{"formula": "InAg2Mg(110) surface", "sg": "Fm-3m", "case": "t_film = 9.4 Å", "xc": "DFT (r2SCAN)", "workfunction [eV]": 4.2}
{"formula": "Ba3Sc2WO9", "sg": "P-3m1", "case": "neutral O vacancy (next to 2 Sc), 30-atom cell, from the pure elements", "xc": "hybrid DFT (HSE06)", "remark": "doubtful: it includes the strain energy of another functional's geometry", "defect formation enthalpy ΔHf [eV]": 6.3}
{"formula": "Mo5TiTa3", "sg": "Cm", "xc": "DFT (r2SCAN)", "ΔEf [eV per atom]": -0.1}
{"formula": "V4W5", "sg": "C2/m", "case": "(001) surface, 13.0 Å film", "xc": "DFT (r2SCAN)", "workfunction [eV]": 3.5}
{"formula": "MoTa3", "sg": "Fm-3m", "case": "neutral Mo on the Ta site (next to 4 Mo and 4 Ta), 32-atom host supercell", "xc": "MS0", "near-Fermi-level density of states (DOS, window half-width ≈ 0.4 eV) [states/eV per atom]": 0.999}
{"formula": "Al2Ga3PAs4", "sg": "Cm", "xc": "PET-MAD-S 1.6 (machine-learned potential)", "lowest zone-center optical phonon frequency (negative if imaginary) [cm⁻¹]": 70.94}
{"formula": "PtAcI", "case": "Br on the I site in a sheet, 12.5% Br doping", "xc": "hybrid DFT (HSE06)", "remark": "doubtful: differences from other cells or methods may come from unequal k-meshes, smearings or other settings", "distance between the outermost atomic planes [Å]": 8.399, "change in the in-plane area per atom [%]": -0.737}
{"formula": "Ti6GeSi2", "sg": "P-62m", "case": "(10-10) surface, 17.8 Å film", "xc": "hybrid DFT (HSE06)", "near-Fermi-level density of states (DOS, window half-width ≈ 0.2 eV) [states/eV per atom]": 0.476}
{"formula": "In2Au2Pd3", "sg": "R-3m", "xc": "HSE12s", "near-Fermi-level density of states (DOS, window half-width ≈ 0.4 eV) [states/eV per atom]": 0.273}
{"formula": "FeRuCaP2", "sg": "I-4m2", "case": "Te on the P site, 1 of 10 replaced", "xc": "DFT (r2SCAN)", "energy of substitution [eV]": 2.1}
{"formula": "O'3-NiNaO2(100) surface", "sg": "C2/m", "case": "t_film = 5.0 Å", "xc": "DFT (r2SCAN)", "magnetization M [μB/atom]": 0.2}
{"formula": "Y2FeRu3As2P2", "sg": "C2", "xc": "MACE-MPA-0 (machine-learned potential)", "K0 [GPa]": 135}
{"formula": "Ge4Si", "sg": "I41/amd", "xc": "HISS", "theoretical E_gap [eV]": 1.2, "experiment": "Ge0.8Si0.2 (diamond, random alloy, Fd-3m): band gap 0.85 eV (300 K)"}
{"formula": "AuIrV5Nb", "sg": "Pmm2", "xc": "DFT (PBEsol)", "K0 [GPa]": 229}
{"formula": "Mo3V8(110) surface", "sg": "C2/m", "case": "t_film = 7.9 Å", "xc": "rMS-RPBEl", "remark": "doubtful: it includes the strain energy of another functional's geometry", "surface energy σ [J/m²]": 3.0}
{"formula": "Sc6ZnGeN8", "sg": "P-42m", "case": "C substituting for N (next to 1 Ge and 3 Sc), 1 in 16", "xc": "DFT (PBEsol)", "total magnetic moment per cell [μB]": 1, "largest local magnetic moment (spin contribution) [μB]": 0.436}
{"formula": "TiSi2", "sg": "P3212", "case": "Zn on the Si site, 1 of 18 replaced", "xc": "SevenNet-l3i5 (machine-learned potential)", "energy of substitution [eV]": 0.8}
{"formula": "Cd2OS", "sg": "P3m1", "case": "neutral Cd vacancy (next to 1 O), 36-atom cell", "xc": "AM05", "remark": "doubtful", "total magnetic moment per cell [μB]": 0.448, "largest local magnetic moment (spin contribution) [μB]": 0.104}
{"formula": "MgGeAs2", "sg": "I-42d", "case": "Ga on the Ge site, 1 of 8 replaced", "xc": "PBEsol+D3(BJ)", "remark": "doubtful: it includes the strain energy of another functional's geometry", "energy of substitution [eV]": 0.3}
{"formula": "Sc3GaO", "sg": "P63/mmc", "case": "(10-10) surface, 5.3 Å film", "xc": "DFT (r2SCAN)", "workfunction [eV]": 4.0}
{"formula": "WSeTe", "case": "two-dimensional (2D) nanosheet", "xc": "PBEsol+SOC", "near-Fermi-level density of states (DOS, window half-width ≈ 0.4 eV) [states/eV per atom]": 0.273}
{"formula": "Yb2InGe2", "sg": "P4/mbm", "case": "Cd substituting for In, 1 in 6", "xc": "SOGGA", "remark": "doubtful: it includes the strain energy of another functional's geometry", "energy of substitution [eV]": 0.2}
{"formula": "CaCsSbBr6(11-20) surface", "sg": "P312", "case": "t_film = 14.7 Å", "xc": "optB88-vdW", "remark": "doubtful: it includes the strain energy of another functional's geometry", "surface energy σ [J/m²]": 0.2}
{"formula": "Ag3AuPt2", "sg": "P-3m1", "xc": "DFT (r2SCAN)", "V/N [Å³/atom]": 16}
{"formula": "Cu4Hg2PbGeS6Se2", "sg": "Cm", "xc": "DFT-LDA", "remark": "doubtful: it includes the strain energy of another functional's geometry", "alloy formation enthalpy from the Cm parent compounds Cu2HgPbS3Se and Cu2HgGeS3Se [meV per atom]": 12.99}
{"formula": "In2GaBAs4", "sg": "Pmm2", "case": "neutral As-on-In antisite, 32-atom cell", "xc": "r2SCAN+D3(BJ)", "theoretical electronic gap between occupied and empty levels [eV]": 0.000}
{"formula": "Pd2Mg4Sr", "sg": "P42/mnm", "case": "neutral Mg on the Pd site, 28-atom cell, μi = μi(pure element)", "xc": "r2SCAN+SOC", "remark": "doubtful: it includes the strain energy of another functional's geometry", "defect formation enthalpy ΔHf [eV]": 1.9}
{"formula": "SnMg2GeN4", "sg": "Pc", "xc": "DFT (PBEsol)", "V/N [Å³/atom]": 13}
{"formula": "Al3CuTi2", "sg": "P3m1", "case": "neutral Ti monovacancy (next to 6 Al and 6 Ti), 24-atom cell, μi = μi(pure element)", "xc": "MACE-MPA-0 (machine-learned potential)", "defect formation enthalpy ΔHf [eV]": 2.1}
{"formula": "MoNbS3Se", "sg": "P1", "case": "Sb on the Se site, 1 of 6 replaced", "xc": "rVV10", "near-Fermi-level density of states (DOS, window half-width ≈ 0.4 eV) [states/eV per atom]": 0.490}
{"formula": "Ca3Sb2P", "sg": "P63", "xc": "r2SCAN+D4", "V/N [Å³/atom]": 30}
{"formula": "Mg2Zn5O7", "sg": "Immm", "xc": "PBEsol+D3(BJ)", "remark": "doubtful: it includes the strain energy of another functional's geometry", "ΔEf [eV per atom]": -1.8}